Benchmark for C5H5Cs (Pnma)

Volume: calculated: r2SCAN+rVV10 12.18 Å³/atom | expt.: 13.10 Å³/atom (298 K, diffraction)